1. B4 Co1 Fe2 La2 Pt1 (C222): HSEsol volume per atom 13.7 Å³/atom
2. B2 Ni3 Pd1 (Pm): DFT (PBEsol) volume per atom 9.9 Å³/atom
3. Be2 N2 Sr1 (I4/mcm): DFT (PBEsol) volume per atom 11.6 Å³/atom [measured: volume 11.93 Å³/atom (diffraction)]
4. Ge2 Si5 Sn1 (I-42m): r2SCAN meta-GGA volume per atom 22.3 Å³/atom
5. Sr2Ca2Pt2Pd (R3m): HISS+SOC volume per atom 26.7 Å³/atom
6. Ca1 Hg2 Mg1 S7 Zn3 (Cm): HSE06 hybrid DFT volume per atom 23.3 Å³/atom
7. C3 Hf4 Lu1 N3 Y1 (P2/m): r2SCAN meta-GGA volume per atom 12.8 Å³/atom
8. Pd2NiGe4 (C2/m): MACE-MPA-0 (machine-learned potential) volume per atom 16.7 Å³/atom
9. AgTlS2 (C2/m): HSE06 hybrid DFT (remark: doubtful: this method may have relaxed the cell to another structure than the given one) volume per atom 21.3 Å³/atom
10. Al2 Rb2 S1 Se3 (P1): DFT (PBEsol) volume per atom 30.1 Å³/atom
11. Ba1 Cu1 O4 Pd2 (Ama2): r2SCAN meta-GGA volume per atom 13.1 Å³/atom
12. Au1 Cu3 In2 Ir2 Sc8 (Pm): r2SCAN meta-GGA volume per atom 18.5 Å³/atom
13. BaSrCuO3 (C2/c): MACE-MPA-0 (machine-learned potential) volume per atom 16.3 Å³/atom
14. InGa3AlSb5 (Cm): HSE06 hybrid DFT volume per atom 30.2 Å³/atom
15. Ag1 Ba1 Pd1 Zn1 (R3m): HSE06 hybrid DFT volume per atom 25.4 Å³/atom
16. Cu2Al2S2TeSe (Pm): HSE06 hybrid DFT volume per atom 21.6 Å³/atom
17. Ca1 Mg1 Se2 (Amm2): PET-MAD-S 1.6 (machine-learned potential) volume per atom 28.2 Å³/atom
18. ZrPtZn (P-62m): r2SCAN meta-GGA volume per atom 17.4 Å³/atom
19. MgPbS2 (C2/m): r2SCAN meta-GGA volume per atom 22.1 Å³/atom
20. Pd1 Pt3 Se5 Te3 (R3): MACE-MPA-0 (machine-learned potential) volume per atom 21.8 Å³/atom
21. Ga1 Pt1 Sr1 (P-6m2): DFT (PBEsol) volume per atom 23.5 Å³/atom
22. C4 Hf6 N1 Zr2 (C2/m): HSE06 hybrid DFT volume per atom 15.2 Å³/atom
23. Te2SeSO8 (Cm): DFT (PBEsol) volume per atom 15.0 Å³/atom
24. Al1 Ge1 Sc1 Se1 (I-4m2): optB88-vdW volume per atom 20.7 Å³/atom